When CdMgNiY2 [Cmmm] is calculated with PET-OMat-S (machine-learned potential), the formation energy is -0.4 eV per atom.

We ran GW (G₀W₀@PBE) on MoSi2-type Al2Os and found that its calculated band gap is 0.8 eV.

We ran DFT (PBEsol) on BaO6PbSn2 [Amm2] and found that its volume is 14 Å³ per atom.

We ran DFT (PBEsol) on NbO5Ta [Pmn21] (biaxial ε∥ = -3%, (001) plane) and found that its lattice constant a is 3.719 Å, its lattice constant b is 3.784 Å, its lattice constant c is 13.30 Å, its density is 6.279 g/cm³, its mean distance to the nearest neighbour is 1.900 Å and its shortest distance from O to its first shell of neighbours is 1.851 Å.

We ran LAK on fcc nickel and found that its magnetic moment is 0.8 μB per atom. When Ni (Fm-3m) is measured, the saturation moment per atom is 0.6158 μB (0 K, saturation magnetisation).

We ran PBE+U on EuIr4Al8 [I4/mmm] and found that its largest spin moment on one atom is 6.670 μB.

When copper indium oxide [P3m1] is calculated with DFT (PBEsol), the density is 6.479 g/cm³, the mean distance to the nearest neighbour is 2.052 Å, the lattice constant a is 3.419 Å, the lattice constant c is 5.325 Å and the mean distance from the In site to its 4 nearest neighbours is 2.113 Å.

When lithium thiogallate [P3m1] is calculated with DFT (PBE), the formation energy is -0.7 eV per atom.

When Li2InSb [P4/mmm] is calculated with SCAN, the density of states within about 0.2 eV of the Fermi level is 0.275 states/eV per atom and the mean Fermi velocity is 11.05 10⁵ m/s.

We ran r2SCAN meta-GGA on Al8Mn4Sc [I4/mmm] and found that its density of states within about 0.4 eV of the Fermi level is 0.566 states/eV per atom.

When ordered InSe0.5S0.5 [P-6m2] (biaxial ε∥ = +0.8%, (0001) plane) is calculated with PBE+D3(BJ), the hole mass (harmonic mean over directions) is 0.144 m_e, the energy relative to the unstrained cell is 0.630 meV/atom and the mean in-plane stress, positive in tension is 0.644 GPa.

We ran MACE-MPA-0 (machine-learned potential) on W2MoN3 [R32] (R32 order with 42% unlike pairs) and found that its energy relative to the R32 order with 67% unlike pairs is -2.621 meV/atom.

We ran r2SCAN meta-GGA on B2 OsTi [Pm-3m] and found that its volume is 15 Å³ per atom. In the lab, it shows a volume of 14.47 Å³/atom (diffraction).

We ran PET-OMat-S (machine-learned potential) on Co7LiO8 [R-3m] (remark: doubtful; without LO-TO splitting) and found that its highest zone-center phonon is 488 cm⁻¹.

We ran r2SCAN meta-GGA on Pb2SSe3Sn2 [I4/mmm] (at a pressure of 0.5 GPa) and found that its lattice constant a is 6.032 Å, its lattice constant c is 12.09 Å, its density is 6.952 g/cm³, its mean distance to the nearest neighbour is 2.988 Å, its shortest distance from S to its first shell of neighbours is 2.941 Å and its longest distance from S to its first shell of neighbours is 3.016 Å.

When GaO3Sc [R3c] is calculated with DFT (PBEsol) (remark: doubtful), the hole mass (harmonic mean over directions) is 1.971 m_e.

We ran HSEsol on a nanosheet of AuP (remark: doubtful: this k-mesh is coarse for a metal) and found that its work function is 4.7 eV.

We ran SCAN on purple plague (AuAl2) [Fm-3m] and found that its volume is 18 Å³ per atom. When AuAl2 (Fm-3m) is measured, the volume is 18.00 Å³/atom (diffraction).

We ran EAM (force field) on Co2Fe3Pt7 [P-4m2] and found that its volume is 13 Å³ per atom.

When Ge2O8SiSn [P-1] is calculated with DFT (PBE), the volume is 10 Å³ per atom.

We ran DFT (PBEsol) on ε-Au3In and found that its lattice constant a is 4.707 Å, its lattice constant b is 5.911 Å, its lattice constant c is 5.144 Å, its density is 16.38 g/cm³, its mean distance to the nearest neighbour is 2.905 Å and its shortest distance from In to its first shell of neighbours is 2.902 Å. When it is measured, a = 4.746, b = 5.864, c = 5.168 Å (X-ray diffraction, on the paper's own axes).

When rhombohedral cesium germanium chloride [R3m] (biaxial ε∥ = -1.5%, (0001) plane) is calculated with WC, the energy relative to the unstrained cell is 1.895 meV/atom and the mean in-plane stress, positive in tension is -0.508 GPa.

When sederholmite (nickel selenide) is calculated with rSCAN, the calculated band gap is 0.0 eV.

We ran r2SCAN meta-GGA on VW3 [Cmmm] (biaxial ε∥ = +1.6%, (010) plane) and found that its lattice constant a is 3.177 Å, its lattice constant b is 4.396 Å, its lattice constant c is 8.890 Å, its density is 16.11 g/cm³, its mean distance to the nearest neighbour is 2.695 Å and its shortest distance from W to its first shell of neighbours is 2.689 Å.